Simulation summary

compound & space group & system & theory & remark & result & lab value \\
\hline
ordered Ga$_{1.5}$Al$_{0.5}$O$_3$ & R32, No. 155 & R32 order with 38% unlike pairs & DFT-PBE & - & total-energy difference E − E(ordered R3) 1.681 meV/atom & - \\
HgPb$_4$SeTe$_4$ & R3m, No. 160 & - & GFN1-xTB (tight binding) & - & compression modulus 89 GPa & - \\
Cu$_7$AgO$_4$ & C2/m, No. 12 & +4.5% biaxial strain in the (001) plane & DFT-PBE & - & E$_{strain}$ 4.109 meV/atom; average in-plane stress (tensile positive) 0.960 GPa & - \\
Ti$_5$S$_8$ & C2/m, No. 12 & +2.4% biaxial strain in the (001) plane, other dimensions held & TPSS & - & density of states within about 0.4 eV of the Fermi energy 0.618 states/eV per atom & - \\
NbLaO$_4$ & P$\bar{4}$m2, No. 115 & - & DFT-PBE & - & theoretical density 6.387 g/cm³; mean NN distance 2.158 Å; a-axis lattice constant 3.642 Å; c 5.799 Å; average La-site bond length (4 nearest neighbors) 2.287 Å & NbLaO4 (monoclinic, C2/c): density = 5.906 g/cm³ (powder, X-ray density, XRD unit cell) \\
HfGeO$_4$ & I4$_1$/a, No. 88 & - & DFT-PBE & - & compression modulus 211 GPa & bulk modulus = 242 GPa (high-pressure angle-dispersive powder X-ray diffraction) \\
PtRhW$_6$ & P4/mmm, No. 123 & - & MACE-MPA-0 (machine-learned potential) & - & mean atomic volume 16 Å³ per atom & - \\
VSe2 & - & sheet, +0.5% biaxial strain in its plane & DFT-r2SCAN & not the ground state; doubtful & density of states within about 0.2 eV of the Fermi energy 0.433 states/eV per atom; spin polarization ratio near the Fermi energy 82.04 %; highest spin moment of any atom 1.350 μ_B; E$_{strain}$ 0.420 meV/atom; mean in-plane 2D stress (positive = tensile) 0.452 N/m & - \\
NbTiVO$_6$ & Cm, No. 8 & +3% biaxial strain in the (001) plane & DFT-PBE & - & a-axis lattice constant 14.95 Å; b-axis length 3.112 Å; c 4.646 Å; theoretical density 4.420 g/cm³; mean NN distance 1.953 Å; shortest O–X distance (X in the first shell) 1.861 Å & - \\
ordered TiGe$_{0.5}$Si$_{0.5}$O$_4$ & C2/m, No. 12 & on the lattice of Sn2GeSiO8 & DFT-r2SCAN & - & mean NN distance 1.890 Å; average Ti-site bond length (6 nearest neighbors) 1.999 Å & - \\
VTiC$_2$ & R$\bar{3}$m, No. 166 & - & PET-OMAD-S (machine-learned potential) & - & mean atomic volume 9 Å³ per atom & - \\
MgZnNBr & R3m & - & PBE+D3(BJ) & - & electron band mass 0.16 m_0 & - \\